At the BLYP level, B1 Cu6 Sn2 (space group Fm-3m, No. 225) shows a volume per atom of 15.1 Å3/atom.
According to GFN1-xTB (tight binding), rock salt indium arsenide (space group Fm-3m, No. 225) has a volume per atom of 19.5 Å3/atom. When InAs (F-43m) is measured, the volume is 27.79 Å³/atom (diffraction).
At the HSE06 level, Ba3 Mg1 N1 (space group Pm-3m, No. 221) shows a volume per atom of 36.5 Å3/atom.
According to PET-OMAD-S (machine-learned potential), Ni<sub>3</sub>Si (trinickel silicide) (space group Pm-3m, No. 221) (+1% uniaxial deformation along [110]) has a volume per atom of 10.4 Å3/atom.
At the r2SCAN+D3(BJ) level, PdPtAg2 (space group F222) shows a volume per atom of 15.7 Å3/atom.
At the PBEsol level, Ag2 Al2 Cu2 Hf1 Zr1 (space group P-4m2, No. 115) shows a volume per atom of 16.1 Å3/atom.
According to r2SCAN, AlN (aluminum nitride) (space group F-43m, No. 216) has a volume per atom of 10.4 Å3/atom. Measurements on AlN (P63mc) find a volume of 10.43 Å³/atom (diffraction).
At the MS1 level, S1 Sc4 (space group R-3m, No. 166) (pressure: 2 GPa) shows a volume per atom of 22.5 Å3/atom.
At the PET-MAD-S 1.6 (machine-learned potential) level, Al2SSe2 (space group Cc) (-2% biaxial strain in the (010) plane) shows a volume per atom of 23.6 Å3/atom.
At the PBEsol level, GaAl3N3P (space group Cm) (+1.5% biaxial strain in the (010) plane) shows a volume per atom of 13.1 Å3/atom.
According to HSE06, Ga1 In1 P1 Sb1 (space group R3m, No. 160) has a volume per atom of 27.3 Å3/atom.
At the PBEsol level, α-NaFeO2-type SrHfN2 (space group R-3m) shows a volume per atom of 14.0 Å3/atom.
At the PET-MAD-S 1.6 (machine-learned potential) level, MgCd4S5 (space group R3m) shows a volume per atom of 24.8 Å3/atom.
At the PET-OMat-S (machine-learned potential) level, Hf1 In3 Nb2 Ti6 (space group Cmmm, No. 65) ((001) in-plane biaxial strain of +2.4%) shows a volume per atom of 19.2 Å3/atom.
At the SevenNet-l3i5 (machine-learned potential) level, Ag3 Br6 Lu1 (space group R3, No. 146) shows a volume per atom of 29.2 Å3/atom.
At the r2SCAN+SOC level, AuCu5Sn2 (space group I4/mmm) shows a volume per atom of 14.9 Å3/atom.
At the r2SCAN+rVV10 level, Al1 Pt7 (space group Fm-3m, No. 225) shows a volume per atom of 15.0 Å3/atom.
According to r2SCAN+rVV10, Br2 Fe2 O1 S2 Sr2 (space group I4/mmm, No. 139) has a volume per atom of 20.1 Å3/atom.
According to BLYP, PdF<sub>3</sub> (palladium trifluoride) (space group R-3c, No. 167) has a volume per atom of 14.1 Å3/atom. As measured, it has a volume of 12.78 Å³/atom (diffraction).
According to r2SCAN, ZnSe (zinc selenide) (+1.5% uniaxial deformation along [110]) has a volume per atom of 22.9 Å3/atom. Measurements on unstrained ZnSe (F-43m) find a volume of 22.55 Å³/atom (diffraction).
At the PET-OMAD-S (machine-learned potential) level, Al3 As1 Sb2 (space group P3m1, No. 156) (pressure: 1 GPa) shows a volume per atom of 26.5 Å3/atom.
At the PBEsol level, β-beryllium oxide shows a volume per atom of 7.1 Å3/atom. In the lab, BeO (P42/mnm) shows a volume of 6.97 Å³/atom (diffraction).
According to SevenNet-l3i5 (machine-learned potential), In2 O6 Sn1 Sr1 (space group R3, No. 146) has a volume per atom of 14.2 Å3/atom.
At the PET-MAD-S 1.6+D3(BJ) (machine-learned potential) level, N1 Na1 Sn1 (space group P6<sub>3</sub>mc, No. 186) shows a volume per atom of 17.0 Å3/atom. In experiments on it, the volume is 17.44 Å³/atom (220 K, diffraction).